compound & space group & system & functional & remark & result & experiment \\
\hline
cubic Cu3WO6 & Pa-3 & - & r²SCAN & - & V/N 12 Å³ per atom & volume 11.75 Å³/atom (diffraction) \\
Lu8Zr7N6 & R-3m & neutral N vacancy, N-rich & r²SCAN & - & formation energy 4.8 eV & - \\
C14 LuMg2 & P63/mmc & - & r²SCAN & - & magnetic moment 0.0 μ_B/atom & - \\
cubic BaGeAs2O6 & Pa-3 & (110)-oriented surface & r²SCAN & - & E_vac − E_VBM 5.3 eV & - \\
orthorhombic MgInAsTe & Pmn21 & - & r2SCAN+rVV10 & - & magnetic moment 0.0 μ_B/atom & - \\
CaBi2MgCdI2Br10 & C2 & - & r²SCAN & - & calculated density 4.55 g/cm³; E_hull (compound itself excluded from the hull) 16 meV per atom; E_coh per atom 2.72 eV atom⁻¹ & - \\
orthorhombic SrLaN3 & Cmcm & - & r²SCAN & - & enthalpy of formation -0.9 eV atom⁻¹ & - \\
tetragonal Nb3Au2 & I4/mmm & (112)-oriented surface & r2SCAN+rVV10 & - & work function Φ 4.4 eV & - \\
rhombohedral TlNbF6 & R-3 & - & HSE & - & calculated minimum vertical gap between the valence and conduction bands 4.98 eV & - \\
Ti9Fe4Ir3Bi2 & P4mm & - & r²SCAN & the magnetic order is undecided & magnetic moment 0.3 μ_B/atom & - \\
tetragonal NaZr2N3 & I4/mmm & - & r²SCAN & - & V/N 15 Å³ per atom & - \\
Li11Sr4Ca4CuP4N16 & P1 & - & HSE & - & magnetic moment 0.0 μ_B/atom & - \\
rhombohedral Cu7GaAl6O14 & R-3 & - & r²SCAN & - & V/N 10 Å³ per atom & - \\
orthorhombic Na5NdO4 & Immm & - & r²SCAN & - & calculated density 3.57 g/cm³; E_hull (compound itself excluded from the hull) 46 meV per atom & - \\
CaCuP & P63/mmc & (10-12) surface & r2SCAN+rVV10 & - & work function Φ 3.2 eV & - \\
orthorhombic AgScHfO4 & Pmc21 & - & TASK & - & calculated smallest vertical gap minus fundamental gap at the TASK level 0.05 eV & - \\
orthorhombic CuNi2Se6 & Pbca & - & r²SCAN & - & maximum local moment m_max 1.16 μ_B; saturation magnetization 0.00 T; magnitude of the spin polarisation of the Fermi-level density of states 0.00 %; energy advantage of parallel spin alignment over the best alternative arrangement -57 meV per magnetic atom & - \\
monoclinic MgAl6GeP8 & Pm & (001)-oriented surface & r²SCAN & - & surface energy γ 0.8 J/m2 & - \\
Na7O2(PO4) & P213 & (111) surface & GGA-PBEsol & may be polar & surface energy γ 0.6 J/m2 & - \\
CaC2-type barium acetylide & - & - & HSE & - & calculated band gap E_g 2.9 eV & - \\
trigonal Al3Si2AsS2 & P3m1 & (11-23)-oriented surface & r²SCAN & perhaps lowered by a distortion & surface energy γ 0.8 J/m2 & - \\
triclinic Ti7TeO16 & P1 & - & r²SCAN & - & calculated density 4.20 g/cm³; E_coh per atom 6.34 eV atom⁻¹ & - \\
hexagonal K5PS & P63/mmc & (0001)-oriented surface & r2SCAN+rVV10 & - & surface energy γ 0.3 J/m2 & - \\
Cs2MgGeS4 & P42/nnm & - & HSE06+D3 & - & magnetic moment 0.0 μ_B/atom & - \\